First-principles data

Sulfur incorporated on the oxygen sublattice (S_O) (4-fold site) in Li2HfTeO6 (R3) (1 of 24 replaced) was studied in B1WC, where its theoretical widest band gap in the vicinity of the Fermi level equals 3.402 eV and its theoretical energy gap between occupied and unoccupied states equals 3.402 eV. Experimentally, undoped Li2HfTeO6 (R3) has a band gap of 3.98 eV (powder).
ordered In0.625Al0.375P0.875As0.125 (R3m) was studied in HSE, where its theoretical widest band gap in the vicinity of the Fermi level equals 1.459 eV and its theoretical energy gap between occupied and unoccupied states equals 1.459 eV.
Rb2Mg3GeP4 (C222) was studied in DD-RSH-CAM, where its theoretical widest band gap in the vicinity of the Fermi level equals 1.937 eV and its theoretical energy gap between occupied and unoccupied states equals 1.937 eV.
Within HSE, BaTeI (C2/m) is found to have a theoretical widest band gap in the vicinity of the Fermi level of 1.763 eV and a theoretical energy gap between occupied and unoccupied states of 1.763 eV.
Within HISS, tellurium incorporated on the sulfur sublattice (Te_S) (site 2 of 4) in HgZn2S3 (R3) (1 of 24 replaced) is found to have a theoretical widest band gap in the vicinity of the Fermi level of 2.466 eV and a theoretical energy gap between occupied and unoccupied states of 2.466 eV.
Phosphorus incorporated on the nitrogen sublattice (P_N) (next to 1 In, 2 Sc and 3 Y) in Y3Sc3In2N8 (P2/m) (1 of 16 replaced) was studied in r²SCAN+D3(BJ)-ATM, where its theoretical widest band gap in the vicinity of the Fermi level equals 0.703 eV and its theoretical energy gap between occupied and unoccupied states equals 0.703 eV.
Nickel incorporated on the tellurium sublattice (Ni_Te) in TeO2 (tellurium dioxide) (P2_12_12_1) (12.5% Ni-doped) was studied in evGW@r²SCAN, where its theoretical widest band gap in the vicinity of the Fermi level equals 4.040 eV and its theoretical energy gap between occupied and unoccupied states equals 4.040 eV. In the lab, undoped TeO2 (amorphous) shows an optical gap of 3.44 eV.
HfAuAl (F-43m) was studied in r²SCAN, where its theoretical widest band gap in the vicinity of the Fermi level equals 0.815 eV and its theoretical energy gap between occupied and unoccupied states equals 0.815 eV.
Sr2SnO4 (strontium orthostannate) (P4_2/ncm) was studied in HSEsol, where its theoretical widest band gap in the vicinity of the Fermi level equals 4.804 eV and its theoretical energy gap between occupied and unoccupied states equals 4.804 eV. In experiments on Sr2SnO4 (Cmce), the optical gap is 4.6 eV (roughly, at an unstated temperature, by optical absorption).
A neutral missing gallium atom (v_Ga) (site 4 of 4) in Ga2AlP3 (Cm) (supercell of 36 atoms) was studied in r²SCAN (remark: doubtful: the moment doesn't fit the electron count, so bands are partly filled on this k-mesh), where its theoretical widest band gap in the vicinity of the Fermi level equals 1.209 eV and its theoretical energy gap between occupied and unoccupied states equals 0.000 eV.
Within GGA-PBEsol, ilmenite-type ZnGeO3 (R-3) is found to have a theoretical widest band gap in the vicinity of the Fermi level of 2.328 eV and a theoretical energy gap between occupied and unoccupied states of 2.328 eV.
In substituting for Si in MgZnSiO4 (C2/m) (1 in 4) was studied in HSE, where its theoretical widest band gap in the vicinity of the Fermi level equals 3.207 eV, its theoretical energy gap between occupied and unoccupied states equals 0.588 eV, its net spin magnetisation per cell equals 1 μ_B and its maximum site-projected spin moment equals 0.355 μ_B.
Within r²SCAN, a neutral missing titanium atom (v_Ti) in NaBiTi2O6 (sodium bismuth titanate) (P4mm) (supercell of 40 atoms) is found to have a theoretical widest band gap in the vicinity of the Fermi level of 2.591 eV and a theoretical energy gap between occupied and unoccupied states of 2.591 eV. When undoped Na0.5Bi0.5TiO3 (alloy, R3c) is measured, the optical gap is 3.03 eV (ceramic, direct-gap Tauc plot, UV-visible Tauc plot).
Within MN15, selenium incorporated on the tellurium sublattice (Se_Te) (next to 3 Sb) in BiSb3Te3 (C2/m) (1 of 18 replaced) (remark: doubtful) is found to have a theoretical widest band gap in the vicinity of the Fermi level of 0.784 eV and a theoretical energy gap between occupied and unoccupied states of 0.784 eV.
The neutral aluminum self-interstitial (Al_i) in In2AlP3 (C222) (supercell of 24 atoms) was studied in HSE, where its theoretical widest band gap in the vicinity of the Fermi level equals 0.506 eV and its theoretical energy gap between occupied and unoccupied states equals 0.000 eV.
Mg substituting for Ba in cubic BaZrO3 (Pm-3m) (1 in 8) was studied in GW (G0W0 from HSE06), where its theoretical widest band gap in the vicinity of the Fermi level equals 5.327 eV and its theoretical energy gap between occupied and unoccupied states equals 5.327 eV. When undoped BaZrO3 (cubic perovskite, Pm-3m) is measured, the band gap is 5.3 eV.